compound	symmetry	method	volume [Å³/atom]	lab value
SrRuH8	Pmmn, No. 59	r²SCAN+rVV10	8.9	-
As2O3Te2Cl8	I-4, No. 82	r²SCAN+D4	27.1	-
Zn2Al3Sb3Se2	R3m, No. 160	HSE06	27.1	-
half-Heusler MgPdSb	F-43m, No. 216	PBE	21.4	-
BaTl2Bi2Se2	R-3m, No. 166	r²SCAN+rVV10	34.3	-
LaMgAl	Imma, No. 74	r²SCAN+rVV10	24.6	-
LiBeSb	P63mc	HSE06	16.7	volume = 16.78 Å³/atom (diffraction)
MnH3AsO6	P6_3, No. 173	r²SCAN+rVV10	8.7	-